Simulation summary

Q: What does rVV10 give for InGeTe3 in P-31m?
A: The elastic stiffness coefficient c33 is 37.88 GPa, the elastic stiffness coefficient c44 is 13.37 GPa and the Poisson's ratio (Voigt–Reuss–Hill average) is 0.304.

Q: What does GGA-PBEsol give for Ag2Cu5Al in I4/mmm, No. 139?
A: The elastic stiffness coefficient c33 is 183.2 GPa, the elastic stiffness coefficient c44 is 86.68 GPa, the Poisson's ratio (Voigt–Reuss–Hill average) is 0.333, the longitudinal sound velocity vl (polycrystalline) is 4.944 km/s, the isotropic aggregate VS is 2.475 km/s and the elastic Debye temperature θD is 350.6 K.

Q: What does GGA-PBEsol give for Hf4GaPbAs6 in I-42m?
A: The elastic stiffness coefficient c33 is 209.2 GPa, the elastic stiffness coefficient c44 is 28.81 GPa, the Poisson's ratio (Voigt–Reuss–Hill average) is 0.307, the longitudinal sound velocity vl (polycrystalline) is 4.172 km/s, the isotropic aggregate VS is 2.200 km/s and the elastic Debye temperature θD is 273.6 K.

Task: estimate the GGA-PBEsol result for TiNiIn5 in P4/mmm.
Answer: elastic stiffness coefficient c33 109.8 GPa, elastic stiffness coefficient c44 14.19 GPa, Poisson's ratio (Voigt–Reuss–Hill average) 0.387, longitudinal sound velocity vl (polycrystalline) 3.721 km/s, isotropic aggregate VS 1.596 km/s and elastic Debye temperature θD 198.1 K

Q: What does HSE give for MgLaPt2Zn2 in P-3m1, No. 164?
A: The elastic stiffness coefficient c33 is 137.9 GPa, the elastic stiffness coefficient c44 is 33.27 GPa, the Poisson's ratio (Voigt–Reuss–Hill average) is 0.327, the longitudinal sound velocity vl (polycrystalline) is 3.897 km/s, the isotropic aggregate VS is 1.974 km/s and the elastic Debye temperature θD is 245.1 K.

Q: What does r²SCAN give for Y3Sb2Te in P-3m1?
A: The elastic stiffness coefficient c33 is 97.03 GPa, the elastic stiffness coefficient c44 is 53.05 GPa, the Poisson's ratio (Voigt–Reuss–Hill average) is 0.243, the longitudinal sound velocity vl (polycrystalline) is 4.406 km/s, the isotropic aggregate VS is 2.567 km/s and the elastic Debye temperature θD is 273.4 K.

Task: estimate the GGA-PBEsol result for Ti3MoAl2 in P-3m1, No. 164.
Answer: elastic stiffness coefficient c33 275.4 GPa, elastic stiffness coefficient c44 67.03 GPa, Poisson's ratio (Voigt–Reuss–Hill average) 0.294, longitudinal sound velocity vl (polycrystalline) 6.794 km/s, isotropic aggregate VS 3.671 km/s and elastic Debye temperature θD 487.9 K

Q: What does GGA-PBEsol give for Mg6InSn in P-6m2?
A: The elastic stiffness coefficient c33 is 78.48 GPa, the elastic stiffness coefficient c44 is 11.30 GPa, the Poisson's ratio (Voigt–Reuss–Hill average) is 0.321, the longitudinal sound velocity vl (polycrystalline) is 4.343 km/s, the isotropic aggregate VS is 2.228 km/s and the elastic Debye temperature θD is 264.9 K.

Q: What does GGA-PBEsol give for HfAgGa in P-6m2, No. 187?
A: The elastic stiffness coefficient c33 is 175.0 GPa, the elastic stiffness coefficient c44 is 64.48 GPa, the highest Gamma-point phonon wavenumber of the calculated cell is 222.3 cm⁻¹, the Poisson's ratio (Voigt–Reuss–Hill average) is 0.292, the longitudinal sound velocity vl (polycrystalline) is 4.367 km/s and the isotropic aggregate VS is 2.368 km/s.

Q: What does GGA-PBEsol give for W2TiAl in P42/mmc, No. 131?
A: The elastic stiffness coefficient c33 is 343.4 GPa, the elastic stiffness coefficient c44 is 80.47 GPa, the Poisson's ratio (Voigt–Reuss–Hill average) is 0.314, the longitudinal sound velocity vl (polycrystalline) is 5.292 km/s, the isotropic aggregate VS is 2.756 km/s and the elastic Debye temperature θD is 369.9 K.

Task: estimate the GGA-PBEsol result for Rh2CuSi2 in P4/mbm, No. 127.
Answer: elastic stiffness coefficient c33 402.8 GPa, elastic stiffness coefficient c44 72.31 GPa, Poisson's ratio (Voigt–Reuss–Hill average) 0.359, longitudinal sound velocity vl (polycrystalline) 6.082 km/s, isotropic aggregate VS 2.853 km/s and elastic Debye temperature θD 407.1 K

Q: What does rVV10 give for Zr2S2SeTe in P3m1, No. 156?
A: The elastic stiffness coefficient c33 is 43.78 GPa, the elastic stiffness coefficient c44 is 10.15 GPa and the Poisson's ratio (Voigt–Reuss–Hill average) is 0.250.

Task: estimate the GGA-PBEsol result for CdIn2SnO6 in R-3, No. 148.
Answer: elastic stiffness coefficient c33 186.3 GPa, elastic stiffness coefficient c44 46.19 GPa, Poisson's ratio (Voigt–Reuss–Hill average) 0.315, longitudinal sound velocity vl (polycrystalline) 5.503 km/s, isotropic aggregate VS 2.858 km/s and elastic Debye temperature θD 400.2 K

Q: What does Hartree-Fock+SOC give for AgLiHgSiS4 in I-4, No. 82?
A: The elastic stiffness coefficient c33 is 56.75 GPa, the elastic stiffness coefficient c44 is 22.87 GPa, the Poisson's ratio (Voigt–Reuss–Hill average) is 0.298, the longitudinal sound velocity vl (polycrystalline) is 4.176 km/s, the isotropic aggregate VS is 2.241 km/s and the elastic Debye temperature θD is 259.9 K.

Q: What does DFT-LDA give for AlB2-type MgB2 in P6/mmm, No. 191?
A: The elastic stiffness coefficient c33 is 270.0 GPa, the elastic stiffness coefficient c44 is 81.09 GPa, the highest Gamma-point phonon wavenumber of the calculated cell is 777.4 cm⁻¹, the Poisson's ratio (Voigt–Reuss–Hill average) is 0.186, the longitudinal sound velocity vl (polycrystalline) is 10.95 km/s and the isotropic aggregate VS is 6.800 km/s.
In experiments on MgB2 (P6/mmm), the Poisson's ratio is 0.183 (ceramic, resonant ultrasound spectroscopy).

Task: estimate the r²SCAN+D3(BJ) result for Zr3Se2Te4 in P-3m1, No. 164.
Answer: elastic stiffness coefficient c33 38.16 GPa, elastic stiffness coefficient c44 12.93 GPa and Poisson's ratio (Voigt–Reuss–Hill average) 0.211